compound & symmetry & case & theory & remark & result & measured \\
\hline
zinc-blende InP & - & (110) slab, t$_{film}$ = 10.5 Å & PBE+D3(BJ) & - & ionization potential (IP) 5.27 eV & ionisation energy = 5.69 eV ((110) face, photoelectric threshold) \\
Mn2NiZn & P4/mmm & - & PET-OMat-S (machine-learned potential) & without LO-TO splitting & highest phonon wavenumber at q = 0 (without LO–TO splitting) 237 cm⁻¹ & - \\
monoclinic Ge$_{2}$Sb$_{2}$Se$_{5}$ & Cm & (010) slab, t$_{film}$ = 5.6 Å & PBE & - & ionization potential (IP) 4.35 eV & - \\
L11 PtPd & R-3m & neutral Pd-on-Pt antisite, 32-atom cell, Pd-rich & LDA & doubtful: it includes the strain energy of another functional's geometry & formation energy 0.02 eV & - \\
orthorhombic HfO$_{4}$Zr & Pmmn & neutral $\mathrm{V_{O}}$ center (site 3 of 4), supercell size: 48 atoms, reference: pure elements & PBE & doubtful: it includes the strain energy of another functional's geometry & formation energy 5.95 eV & - \\
monoclinic Ge$_{2}$Si$_{5}$Sn & Cm & - & MACE-MPA-0 (machine-learned potential) & - & V/N 22.8 Å³/atom & - \\
rhombohedral TiW$_{4}$ & R$\bar{3}$m & - & revPBE & - & density of electronic states g(E) within roughly 0.2 eV on either side of the Fermi level 0.459 states/eV per atom & - \\
FeB-type YNi & Pnma & La substituting for Y, 1 in 16 & LDA & - & density of electronic states g(E) within roughly 0.4 eV on either side of the Fermi level 0.764 states/eV per atom & - \\
monoclinic AlIn$_{2}$N$_{4}$Sc & Cm & (010) slab, t$_{film}$ = 3.4 Å & PBE & - & ⟨d$_{NN}$⟩ 1.918 Å; vertical distance between the film's topmost and bottommost nuclei 2.749 Å; shortest interatomic distance 1.792 Å & - \\
monoclinic O$_{4}$TaY & P2$_{1}$/c & - & PBE & - & calculated band gap E$_{g}$ 3.76 eV & O4TaY (phase not stated): optical gap = 5.1 eV (undoped, absorption and luminescence spectra) \\
monoclinic Mo$_{2}$S$_{3}$Se$_{3}$W & Cm & nanosheet, 1-layer & HSE06@PBE & - & calculated smallest direct gap 2.240 eV & - \\
orthorhombic MoNbPd$_{2}$Si$_{2}$ & Pmn2$_{1}$ & (100) slab, t$_{film}$ = 3.7 Å & PET-OMat-S (machine-learned potential) & - & surface energy per unit area 1.95 J m⁻² & - \\
C14 ZrMn2 & P63/mmc & - & PBEsol & - & V/N 13.8 Å³/atom & - \\
tetragonal GeSi$_{7}$ & P$\bar{4}$2m & at a (001) biaxial strain of -2.25% & PBE & - & calculated HOMO-LUMO energy gap ΔE$_{HL}$ 0.181 eV & - \\
trigonal Cd$_{3}$S$_{2}$Se & P3m1 & neutral $\mathrm{S_{Se}}$ center, calculated in a cell of 24 atoms & PBE & - & average outward breathing displacement of the defect's nearest neighbours -0.080 Å; greatest distance moved by any host atom 0.102 Å & - \\
WPt & P4/mmm & - & EAM (force field) & - & V/N 16.6 Å³/atom & - \\
Al15SnTe4Se4S8 & P3m1 & - & PBE+D3(BJ) & - & unit-cell parameter a 7.445 Å; lattice parameter c 16.13 Å & - \\
hexagonal HfZr & P$\bar{6}$m2 & - & PBE & - & density of electronic states g(E) within roughly 0.4 eV on either side of the Fermi level 1.012 states/eV per atom & - \\
monoclinic Al$_{4}$O$_{8}$Si & C2/m & - & PBEsol & - & m$_{h}$* (harmonic average over directions) 5.091 m0; Voigt–Reuss–Hill shear modulus 109.8 GPa; VRH-averaged elastic modulus E 276.7 GPa; Poisson's ratio (Hill) 0.260; aggregate compressional wave velocity V$_{P}$ 9.812 km/s & - \\
rhombohedral In$_{2}$GaAlO$_{6}$ & R3, no. 146 & neutral point defect V$_\text{In}$ (site 2 of 2), 40-site supercell, all Δμ = 0 relative to the elemental phases & vdW-DF-cx & doubtful: it includes the strain energy of another functional's geometry & formation energy 7.67 eV & - \\
CuZn & R-3m & - & MS2 & - & V/N 12.2 Å³/atom & CuZn (Pm-3m): volume = 12.77 Å³/atom (diffraction) \\
tetragonal BaCa$_{8}$Sr & P4/m & - & PBEsol & - & V/N 43.3 Å³/atom & - \\
R-Nb$_{2}$O$_{5}$ & - & (110) slab, t$_{film}$ = 11.0 Å & PBEsol & - & surface energy per unit area 0.69 J m⁻² & - \\
WMoAl10 & P312 & Ga substituting for Al (site 2 of 5), 1 in 30 & r2SCAN & doubtful: it includes the strain energy of another functional's geometry & substitution energy E$_{sub}$ 0.49 eV & - \\